Computed values

compound  space group  case  expt.  functional  result
MgSnSSe  R3m  -  -  LDA  length of lattice vector a 3.924 Å; c 19.50 Å; crystallographic density Dx 4.866 g/cm^3; mean nearest-neighbour (NN) spacing 2.718 Å; minimum distance between any two atoms 2.611 Å
Co3Ge2  P-6m2  -  -  PBEsol  length of lattice vector a 3.873 Å; c 4.794 Å; crystallographic density Dx 8.587 g/cm^3; mean nearest-neighbour (NN) spacing 2.303 Å; minimum distance between any two atoms 2.236 Å
AlGaMgO₄  R3m  substitutional Hf impurity at the Al site, site fraction 1/4  -  PBE  length of lattice vector a 3.120 Å; c 29.64 Å; doped-site bond distance d_avg, averaged over the 6 nearest neighbours 2.136 Å; change in average atomic volume 11.89 %
ordered MoS₁.₅Se₀.₅  P3m1  substitutional Sb impurity at the S site (site 2 of 3), 8.33% Sb substitution  -  PBE+D3(BJ)  length of lattice vector a 3.202 Å; c 12.19 Å; doped-site bond distance d_avg, averaged over the 3 nearest neighbours 2.725 Å; change in average atomic volume 1.112 %
ordered Si₀.₅Ge₀.₅  R3̄m  substitutional Sb impurity at the Ge site, site fraction 1/14  -  r2SCAN  length of lattice vector a 3.944 Å; c 19.34 Å; doped-site bond distance d_avg, averaged over the 4 nearest neighbours 2.601 Å; change in average atomic volume 1.536 %
Al₂CO  P6̄m2  -  Al2CO (wurtzite type, P63mc): density 3.09 g/cm³ (X-ray density, x-ray diffraction)  LDA  length of lattice vector a 3.426 Å; c 4.038 Å; crystallographic density Dx 3.316 g/cm^3; mean nearest-neighbour (NN) spacing 1.978 Å; minimum distance between any two atoms 1.978 Å
ordered Si₀.₅Ge₀.₃₇₅Sn₀.₁₂₅  Cm  -  -  PBE  length of lattice vector a 6.971 Å; unit-cell parameter b 4.023 Å; c 13.31 Å; crystallographic density Dx 3.995 g/cm^3; mean nearest-neighbour (NN) spacing 2.445 Å; average bond length from Ge to its 4 closest atoms 2.485 Å
ordered Ba₀.₅Sr₀.₅Cl₂  P4/mmm  -  -  PBEsol  length of lattice vector a 4.995 Å; c 7.111 Å
NaBiS₂  R3̄m  substitutional Se impurity at the S site, site fraction 1/14  -  r2SCAN  length of lattice vector a 4.055 Å; c 20.32 Å; doped-site bond distance d_avg, averaged over the 6 nearest neighbours 2.946 Å; change in average atomic volume 0.883 %
CaN₂  I4/mmm  substitutional P impurity at the N site, site fraction 1/16  -  r2SCAN  length of lattice vector a 3.625 Å; c 6.087 Å; mean shortest interatomic distance from the doping site 1.594 Å; change in average atomic volume 4.741 %
TiMo₂  Fmmm  substitutional Zr impurity at the Ti site, 8.33% Zr substitution  -  PBEsol  length of lattice vector a 3.134 Å; unit-cell parameter b 4.521 Å; c 13.16 Å; doped-site bond distance d_avg, averaged over the 8 nearest neighbours 2.769 Å; change in average atomic volume 0.908 %
SiSe₂  C2/c  -  SiSe2 (phase not stated): density 3.665 g/cm³  r2SCAN+D3(BJ)  length of lattice vector a 8.329 Å; unit-cell parameter b 9.676 Å; c 5.840 Å; crystallographic density Dx 3.678 g/cm^3; mean nearest-neighbour (NN) spacing 2.281 Å; average bond length from Si to its 4 closest atoms 2.281 Å
ordered Hg₀.₅Zn₀.₅S  Cm  substitutional Al impurity at the Hg site (site 2 of 3), 16.7% Al substitution  -  PBE  length of lattice vector a 13.39 Å; unit-cell parameter b 4.002 Å; c 11.44 Å; doped-site bond distance d_avg, averaged over the 4 nearest neighbours 2.298 Å; change in average atomic volume -1.136 %
SrHfZn₄Sb₄  P2/m  -  -  PBEsol  length of lattice vector a 6.766 Å; unit-cell parameter b 4.774 Å; c 7.153 Å; crystallographic density Dx 7.296 g/cm^3; mean nearest-neighbour (NN) spacing 2.765 Å; β (conventional cell) 91.93 deg
IrPt₇  Cmmm  -  -  PBEsol  length of lattice vector a 5.529 Å; unit-cell parameter b 11.05 Å; c 3.905 Å
ordered Si₀.₅Sn₀.₅  R3m  -  -  PBEsol  length of lattice vector a 4.215 Å; c 41.83 Å
monoclinic HfO2  P21/c  Y substituting for Hf, 1 in 8  -  r2SCAN  length of lattice vector a 5.187 Å; unit-cell parameter b 5.179 Å; c 5.303 Å; doped-site bond distance d_avg, averaged over the 7 nearest neighbours 2.270 Å; change in average atomic volume 2.826 %
PbSnI4  R-3m  -  -  PBE+D3(BJ)  length of lattice vector a 4.508 Å; c 42.06 Å
ordered YSc₀.₅Al₀.₅N₂  R3̄m  substitutional Si impurity at the N site (next to 3 Al and 3 Y), site fraction 1/16  -  PBE  length of lattice vector a 3.390 Å; c 32.36 Å; doped-site bond distance d_avg, averaged over the 6 nearest neighbours 2.543 Å; change in average atomic volume 8.356 %
CoCuSi2  Pmc21  Ni substituting for Co, 1 in 8  -  PBEsol  length of lattice vector a 3.380 Å; unit-cell parameter b 5.611 Å; c 5.140 Å; doped-site bond distance d_avg, averaged over the 6 nearest neighbours 2.331 Å; change in average atomic volume 0.284 %
ordered In₀.₂₅Al₀.₇₅As₀.₂₅Sb₀.₇₅  R3m  substitutional Zn impurity at the In site, site fraction 1/4  -  r2SCAN  length of lattice vector a 4.308 Å; c 42.75 Å; doped-site bond distance d_avg, averaged over the 4 nearest neighbours 2.608 Å; change in average atomic volume -1.785 %
RbAg₄In₆  P6̄m2  substitutional Hg impurity at the Ag site (9-fold site), 12.5% Hg substitution  -  r2SCAN  length of lattice vector a 8.222 Å; c 4.646 Å; doped-site bond distance d_avg, averaged over the 9 nearest neighbours 3.015 Å; change in average atomic volume 1.797 %
ordered Hf₁.₅Ti₀.₅N  Cc  substitutional Nb impurity at the Ti site, site fraction 1/6  -  PBE  length of lattice vector a 6.390 Å; unit-cell parameter b 10.82 Å; c 6.055 Å; doped-site bond distance d_avg, averaged over the 3 nearest neighbours 2.200 Å; change in average atomic volume 0.183 %
TaAs  I4₁md  -  a = 3.431, c = 11.625 Å  LDA  length of lattice vector a 3.410 Å; c 11.53 Å; crystallographic density Dx 12.68 g/cm^3; mean nearest-neighbour (NN) spacing 2.580 Å; minimum distance between any two atoms 2.580 Å